Simulation summary

Task: estimate the HSE06 hybrid DFT result for AsLiSeSi (space group Pca2_1).
Answer: calculated minimum direct energy gap 3.12 eV and calculated band gap including spin-orbit coupling 2.51 eV

Task: estimate the HSEsol result for AsCs5F2S4 (space group Cm).
Answer: calculated minimum direct energy gap 3.29 eV and D_calc 3.57 g cm⁻³

Task: estimate the HSE06 hybrid DFT result for GeAs (space group R-3).
Answer: calculated minimum direct energy gap 1.85 eV and calculated band gap including spin-orbit coupling 1.80 eV
Experiment gives GeAs (monoclinic layered, C2/m) a band gap of 0.8 eV (single crystal, 77 K, scanning tunnelling spectroscopy).

Task: estimate the HSE06 hybrid DFT result for Br6Cu2Re (space group P2_1/c).
Answer: calculated minimum direct energy gap 1.82 eV and calculated band gap including spin-orbit coupling 1.70 eV

Q: What does HSE06 hybrid DFT give for H4Li2O6Te (space group C2/c)?
A: The calculated minimum direct energy gap is 5.15 eV.

Task: estimate the r2SCAN meta-GGA result for Au4BaRb2 (space group I-42d).
Answer: calculated minimum direct energy gap 1.45 eV and calculated band gap including spin-orbit coupling 0.99 eV

Task: estimate the HSE06 hybrid DFT result for H8K2Zn3 (space group P4bm).
Answer: calculated minimum direct energy gap 3.80 eV

Q: What does HSE06 hybrid DFT give for N4OSiThY2 (space group I4/mcm)?
A: The calculated minimum direct energy gap is 3.04 eV and the calculated band gap including spin-orbit coupling is 3.05 eV.

Task: estimate the HSE06 hybrid DFT result for ScNb3O6 (space group P63/mcm).
Answer: calculated minimum direct energy gap 1.64 eV

Q: What does HSE06 hybrid DFT give for zinc cyanamide (space group I-42d)?
A: The calculated minimum direct energy gap is 5.30 eV.

Task: estimate the HSE06 hybrid DFT result for Al20Ga6Na2NiO41 (space group C2/m).
Answer: calculated minimum direct energy gap 4.37 eV

Q: What does HSE06 hybrid DFT give for CdMgN3P (space group Pna2_1)?
A: The calculated minimum direct energy gap is 3.67 eV and the calculated band gap including spin-orbit coupling is 3.00 eV.

Task: estimate the HSE06 hybrid DFT result for chalcopyrite copper aluminum ditelluride.
Answer: calculated minimum direct energy gap 2.27 eV and calculated band gap including spin-orbit coupling 2.04 eV
Experiment gives it a band gap of 2.18 eV (single crystal, 80 K, absorption edge from transmission and reflection) and a band gap of 2.06 eV.

Q: What does HSEsol give for scheelite-type hafnium silicate?
A: The calculated minimum direct energy gap is 6.88 eV, the calculated band gap including spin-orbit coupling is 6.72 eV, the D_calc is 7.89 g cm⁻³ and the E_hull (compound itself excluded from the hull) is 58 meV atom⁻¹.
Experimentally, HfSiO4 (I41/a) has a density of 7.76 g/cm³ (scheelite type). Experimentally, HfSiO4 (amorphous) has a band gap of 6.0 eV.

Task: estimate the HSE06 hybrid DFT result for Al2GeMgP4 (space group I-4).
Answer: calculated minimum direct energy gap 2.12 eV and calculated band gap including spin-orbit coupling 1.94 eV

Q: What does HSE06 hybrid DFT give for Pr2Br5 (space group P21/m) (remark: 4f levels left out)?
A: The calculated minimum direct energy gap is 1.06 eV and the calculated band gap including spin-orbit coupling is 0.91 eV.